DFT results

With PET-MAD-S 1.6+D3(BJ) (machine-learned potential), we obtain for TaO2H [P42/mmc] (at 4.5 GPa) a volume of 13.8 Å³/atom.

In experiments on unstrained CrO3 (Ama2), the volume is 14.71 Å³/atom (diffraction). Calculations on CrO3 [Ama2] (-2.4% biaxial strain in the (001) plane) with PBE+D3(BJ) yield a volume of 14.1 Å³/atom.

Experimentally, Co3O4 (Fd-3m) has a volume of 9.43 Å³/atom (296 K, diffraction). With CHGNet 0.3.0 (machine-learned potential), we obtain for Co3O4 [Fd-3m] a volume of 9.7 Å³/atom.

Calculations on BaMn6Ni3P5 [P63/mmc] with DFT (PBE) yield a volume of 13.5 Å³/atom.

Calculations on SnGe [R3m] with PBE+D3 yield a volume of 30.3 Å³/atom.

Calculations on CoNiCu [I4mm] with PET-OMat-S (machine-learned potential) yield a volume of 11.1 Å³/atom.

Measurements on unstrained CaSO4 (Cmcm) find a volume of 12.73 Å³/atom (diffraction). With MACE-MPA-0+D3(BJ) (machine-learned potential), we obtain for CaSO4 [F-43m] (+0.5% uniaxial strain along [001]) a volume of 25.4 Å³/atom.

Calculations on InAlPSb [Pmm2] (-2% biaxial strain in the (001) plane) with revPBE+D3(BJ) yield a volume of 26.1 Å³/atom.

With DFT (PBE), we obtain for V5BGe3 [P63/mcm] a volume of 12.8 Å³/atom.

With DFT (PBEsol), we obtain for ZrNi4As2 [P42/mnm] (-2% biaxial strain in the (001) plane) a volume of 12.7 Å³/atom.

With CHGNet 0.3.0 (machine-learned potential), we obtain for CoNi2O3 [P-3m1] a volume of 9.5 Å³/atom.

When unstrained Nb2O5 (C2/c) is measured, the volume is 11.91 Å³/atom (diffraction). Calculations on Nb2O5 [Cmmm] (-1.2% uniaxial strain along [100]) with DFT (PBE) yield a volume of 14.0 Å³/atom.

As measured, HfSiO4 (I41/amd) at ambient pressure has a volume of 10.73 Å³/atom (diffraction). With PET-OMat-S (machine-learned potential), we obtain for HfSiO4 [P-421m] (at 2.5 GPa) a volume of 10.2 Å³/atom.

Experiment gives InS (Pnnm) a volume of 23.29 Å³/atom (diffraction). With PET-OMAD-S+D3(BJ) (machine-learned potential), we obtain for InS [R3m] a volume of 24.5 Å³/atom.

Calculations on Ag2Al2SeS3 [C2] (+3% biaxial strain in the (001) plane) with DFT (PBEsol) yield a volume of 21.9 Å³/atom.

When NaCuO (I4/m) is measured, the volume is 15.31 Å³/atom (diffraction). Calculations on NaCuO [P4/mmm] with PBE+U yield a volume of 14.7 Å³/atom.

With PET-OMat-S (machine-learned potential), we obtain for Ni2AlAs [Pmc21] (-1% biaxial strain in the (010) plane) a volume of 13.4 Å³/atom.

When MgY (Pm-3m) is measured, the volume is 27.37 Å³/atom (diffraction). With r2SCAN meta-GGA, we obtain for B2 MgY [Pm-3m] a volume of 27.7 Å³/atom.

With DFT (PBE), we obtain for Sc9W4Co [P63/mmc] a volume of 20.4 Å³/atom.

With MACE-MPA-0 (machine-learned potential), we obtain for CuAu-ordered InGaP2 [P-4m2] a volume of 23.8 Å³/atom.

With DFT (PBEsol), we obtain for ZrWN2 [P-6m2] (+3% uniaxial strain along [0001]) a volume of 11.0 Å³/atom.

Calculations on WGe2 [I4/mmm] (+0.5% biaxial strain in the (100) plane) with CHGNet 0.3.0 (machine-learned potential) yield a volume of 15.5 Å³/atom.

Experiment gives BP (F-43m) a volume of 11.77 Å³/atom (diffraction). Calculations on BP [Fmm2] with rVV10 yield a volume of 17.0 Å³/atom.

With DFT (PBEsol), we obtain for HfSnSi2O8 [Immm] a volume of 10.0 Å³/atom.